Calculated properties

According to MACE-MPA-0 (machine-learned potential), ordered MgSe$_{0.125}$Te$_{0.875}$ (R3m, rhombohedral) has a lowest optical phonon at the zone centre (negative if imaginary) of 17.44 cm⁻¹.
According to r²SCAN, CrGaBr$_{2}$F (P4/mmm, tetragonal) (FM spin arrangement) has a density of states within about 0.4 eV of the Fermi level of 0.151 states/eV per atom, a spin polarisation near the Fermi level of 91.78 % and a largest spin moment on one atom of 3.485 μB.
According to HSE, Ag$_{3}$TlGa$_{2}$Se$_{6}$ (I-4, tetragonal) has a density of 5.961 g/cm³, a mean distance to the nearest neighbour of 2.507 Å, a lattice constant a of 6.079 Å, a lattice constant c of 34.41 Å and a mean distance from the Tl site to its 4 nearest neighbours of 2.667 Å.
According to SCAN, Mg$_{2}$MoInO$_{6}$ (R3, rhombohedral) (+1% equibiaxial strain in (0001)) has a net magnetic moment of 0.10 μB/atom.
At the LDA level, Kr (Fm-3m, cubic) (P = 2 GPa) (remark: doubtful) shows a hole mass (harmonic mean over directions) of 1.062 m_e.
According to WC, Zr2Rh (I4/mmm) has a density of states within about 0.2 eV of the Fermi level of 0.811 states/eV per atom and a mean Fermi velocity of 3.394 10⁵ m/s.
At the PET-OMat-S (machine-learned potential) level, Nb$_{6}$PdGa (Pm-3, cubic) shows a formation energy of -0.17 eV/atom.
At the r²SCAN level, ferroelectric LiTaO$_{3}$ shows a calculated smallest direct gap of 4.269 eV. In the lab, it shows a smallest direct gap of 4.9 eV (298 K).
According to rev-vdW-DF2, Cd$_{2}$Hg$_{2}$STe$_{3}$ (P3m1, trigonal) (-0.5% equibiaxial strain in (0001)) has an energy relative to the unstrained cell of 0.357 meV/atom and a mean in-plane stress, positive in tension of -0.337 GPa.
At the r²SCAN level, NpSn3 (P4/mmm) (+1.5% biaxial strain in the (100) plane) shows a volume of 25.9 Å³/atom. Measurements on unstrained NpSn3 (Pm-3m) find a volume of 24.77 Å³/atom (diffraction).
According to r²SCAN, Cr$_{8}$Ru (I4/mmm, tetragonal) (-1.5% equibiaxial strain in (001)) has a volume of 11.3 Å³/atom.
At the WC level, Nb$_{6}$FeRu (Pm-3, cubic) shows a volume of 16.3 Å³/atom.